thiogallate-type cadmium thioaluminate; PBE; lattice parameter a: 5.634 Å; cell length c: 10.26 Å; density: 3.005 g/cc; average nearest-neighbor distance: 2.316 Å; vs experiment: a = 5.54, c = 10.076 Å (295 K, synchrotron powder XRD), density = 3.06 g/cm³ (thiogallate)
MgPbGe2N4 in No. 8; PBE; lattice parameter a: 9.289 Å; lattice parameter b: 5.672 Å; cell length c: 5.262 Å; density: 6.253 g/cc; average nearest-neighbor distance: 1.944 Å; lattice parameter β (conventional cell): 124.0 °
rutile stannic oxide, +0.5% biaxial strain in the (001) plane; PBE; lattice parameter a: 4.856 Å; cell length c: 3.232 Å; density: 6.567 g/cc; average nearest-neighbor distance: 2.092 Å; minimum first-shell coordination distance d_min of Sn: 2.092 Å; longest Sn bond length in the first coordination shell: 2.106 Å; vs experiment: unstrained SnO2 (P42/mnm): a = 4.737, c = 3.186 Å (powder, Guinier X-ray diffraction), density = 7 g/cm³ (288 to 298 K)
W2Mo2S3Se5 in No. 8; r²SCAN+D3(BJ); lattice parameter a: 26.19 Å; lattice parameter b: 3.250 Å; cell length c: 5.630 Å; density: 7.454 g/cc; average nearest-neighbor distance: 2.455 Å; lattice parameter β (conventional cell): 102.4 °
PbSn in No. 22; PBEsol; lattice parameter a: 3.204 Å; lattice parameter b: 8.448 Å; cell length c: 42.98 Å; density: 9.302 g/cc; average nearest-neighbor distance: 3.092 Å; d_min(Pb–any atom): 3.099 Å
CuMnO2 in P-1, at 5 GPa; PBEsol; lattice parameter a: 2.814 Å; lattice parameter b: 2.989 Å; cell length c: 5.857 Å; density: 5.844 g/cc; average nearest-neighbor distance: 1.835 Å; minimum first-shell coordination distance d_min of O: 1.815 Å; vs experiment: CuMnO2 (crednerite, C2/m) at ambient pressure: density = 5380 kg/m³; CuMnO2 (triclinic distorted delafossite, C-1 setting, P-1): a = 5.575, b = 2.88, c = 5.893 Å (2 K, neutron powder diffraction, on the paper's own axes)
RuFeCS in No. 31; PBEsol; lattice parameter a: 2.876 Å; lattice parameter b: 5.490 Å; cell length c: 5.438 Å; density: 7.775 g/cc; average nearest-neighbor distance: 2.108 Å
WMoIrCoCu4 in No. 38, -1% biaxial strain in the (001) plane; r2SCAN; lattice parameter a: 4.223 Å; lattice parameter b: 5.160 Å; cell length c: 9.425 Å; density: 12.70 g/cc; average nearest-neighbor distance: 2.470 Å; minimum first-shell coordination distance d_min of Mo: 2.462 Å
magnesium metagermanate (MgGeO3) in No. 160; rev-vdW-DF2; lattice parameter a: 3.110 Å; cell length c: 22.73 Å; density: 3.791 g/cc; average nearest-neighbor distance: 1.924 Å; vs experiment: MgGeO3 (ilmenite, R-3): density = 4.97 g/cm³
Ti5NiBSi2 in No. 38; PBEsol; lattice parameter a: 3.325 Å; lattice parameter b: 11.27 Å; cell length c: 6.475 Å; density: 4.997 g/cc; average nearest-neighbor distance: 2.377 Å; minimum first-shell coordination distance d_min of B: 2.112 Å
ScNiO3 in No. 62; PBE+U; lattice parameter a: 5.361 Å; lattice parameter b: 8.001 Å; cell length c: 5.327 Å
HfWTi2Si4 in No. 6, +1.5% biaxial strain in the (001) plane; PBEsol; lattice parameter a: 5.068 Å; lattice parameter b: 3.739 Å; cell length c: 6.370 Å; density: 7.847 g/cc; average nearest-neighbor distance: 2.506 Å; minimum first-shell coordination distance d_min of Hf: 2.635 Å
LuBa2Cu3O6 in P4/mmm, +2% biaxial strain in the (110) plane; r2SCAN; lattice parameter a: 3.842 Å; cell length c: 12.17 Å; density: 6.810 g/cc; average nearest-neighbor distance: 2.069 Å; minimum first-shell coordination distance d_min of Cu: 1.802 Å; longest Cu bond length in the first coordination shell: 1.927 Å; vs experiment: unstrained LuBa2Cu3O6 (P4/mmm): a = 3.84, c = 11.841 Å (diffraction)
ReMoO6 in Cmmm; PBE; lattice parameter a: 7.393 Å; lattice parameter b: 12.82 Å; cell length c: 7.589 Å; density: 5.237 g/cc; average nearest-neighbor distance: 1.886 Å
rhombohedral germanium monoselenide, +2% biaxial strain in the (0001) plane; PBEsol; lattice parameter a: 3.998 Å; cell length c: 9.609 Å; density: 5.679 g/cc; average nearest-neighbor distance: 2.703 Å; minimum first-shell coordination distance d_min of Ge: 2.703 Å; longest Ge bond length in the first coordination shell: 2.924 Å; vs experiment: unstrained GeSe (R3m): c = 10.01 Å (powder XRD); unstrained GeSe (orthorhombic, Pnma): density = 5.6 g/cm³ (298 K)
Pd4Co2Si3 in No. 38, no spin; PBEsol; lattice parameter a: 3.593 Å; lattice parameter b: 10.29 Å; cell length c: 6.239 Å; density: 9.037 g/cc; average nearest-neighbor distance: 2.337 Å
Tb2Co7B3 in No. 191; PBE; lattice parameter a: 5.033 Å; cell length c: 12.73 Å; vs experiment: a = 5.061 Å (298 K)
Mg2Br3I in No. 156, at 2 GPa; PBE+D3(BJ); lattice parameter a: 3.836 Å; cell length c: 12.20 Å; density: 4.434 g/cc; average nearest-neighbor distance: 2.688 Å; minimum first-shell coordination distance d_min of Mg: 2.658 Å; longest Mg bond length in the first coordination shell: 2.828 Å
B2 TiPd in Pm-3m; PBEsol; lattice parameter a: 3.134 Å; density: 8.325 g/cc; average nearest-neighbor distance: 2.714 Å; vs experiment: a = 3.18 Å (diffraction)
TbSm2FeSi2 in No. 62; PBE; lattice parameter a: 11.62 Å; lattice parameter b: 4.148 Å; cell length c: 11.29 Å
Ni2GeSi in P21/m, +1% uniaxial strain along [010]; PBE; lattice parameter a: 5.274 Å; lattice parameter b: 3.439 Å; cell length c: 5.742 Å; density: 6.954 g/cc; average nearest-neighbor distance: 2.318 Å; minimum first-shell coordination distance d_min of Si: 2.286 Å
Pt5PdGe2Si in No. 38, +0.8% biaxial strain in the (001) plane; PBEsol; lattice parameter a: 3.589 Å; lattice parameter b: 11.49 Å; cell length c: 6.507 Å; density: 15.54 g/cc; average nearest-neighbor distance: 2.481 Å; minimum first-shell coordination distance d_min of Pd: 2.514 Å
zinc metastannate (ZnSnO3) in No. 155, started as R32; PBEsol; lattice parameter a: 5.278 Å; cell length c: 14.22 Å; density: 6.740 g/cc; average nearest-neighbor distance: 2.033 Å; d_min(Sn–any atom): 2.041 Å
Pb3Si5 in No. 25, +1% biaxial strain in the (001) plane; r2SCAN; lattice parameter a: 4.098 Å; lattice parameter b: 4.286 Å; cell length c: 12.35 Å; density: 5.833 g/cc; average nearest-neighbor distance: 2.513 Å; minimum first-shell coordination distance d_min of Si: 2.411 Å